Computed values

As measured, the (110) surface of Mo (Im-3m) has a work function of 4.95 eV ((110) face). PBE+rVV10L gives the (110) surface plane of molybdenum (13.4 Å thick film) a work function of 4.65 eV.

GGA-PBE predicts that the (100) surface plane of Mo2CoS4 (space group C2/m) (11.3 Å thick film) has a work function of 3.85 eV.

DFT-LDA gives an atomically thin sheet of Mo2ReS5Se (remark: doubtful) a work function of 4.60 eV.

PBE+D3 predicts that a sheet of SiGeS2Se2 (remark: doubtful: the k-mesh, or the interpolation on it, may be too coarse) has a work function of 5.42 eV.

GGA-PBEsol gives the (100) surface plane of BaIn4 (space group I4/mmm) (4.9 Å thick film) a work function of 3.77 eV.

GGA-PBEsol gives a slab cut parallel to the (101) plane of titanium diantimonide (thickness of about 11 Å, with substitution of the outermost Sb by Pb) a work function of 3.98 eV.

GGA-PBEsol gives the (001) surface plane of HfZr2N3 (space group Immm) (19.3 Å thick film) a work function of 2.93 eV.

GGA-PBEsol predicts that the (11-20) surface plane of Hf2Zr2CN3 (space group R3m) (6.4 Å thick film) has a work function of 3.28 eV.

GGA-PBEsol predicts that an atomically thin sheet of TaWMoS6 has a work function of 5.76 eV.

DFT-LDA predicts that the (11-20) surface plane of TiWCN (space group P3m1) (5.7 Å thick film) has a work function of 4.42 eV.

DFT-LDA gives the (001) surface plane of B20 cobalt monogermanide (11.6 Å thick film) a work function of 4.52 eV.

revPBE predicts that the (110) surface plane of rock salt scandium bismuthide (space group Fm-3m) (10.5 Å thick film) has a work function of 3.68 eV.

GGA-PBEsol gives the (110) surface plane of HfWFe2 (space group P4/mmm) (8.5 Å thick film) (remark: doubtful) a work function of 4.33 eV.

r²SCAN+rVV10 predicts that the (111) surface plane of AuCu3-type YIn3 (space group Pm-3m) (7.9 Å thick film) has a work function of 4.02 eV.

r²SCAN predicts that the (010) surface plane of Ta3CN2 (space group Imm2) (13.5 Å thick film) has a work function of 4.68 eV.

PBE+D3(BJ) gives an atomically thin sheet of titanium disulfide (space group P-3m1) (5L) a work function of 5.83 eV.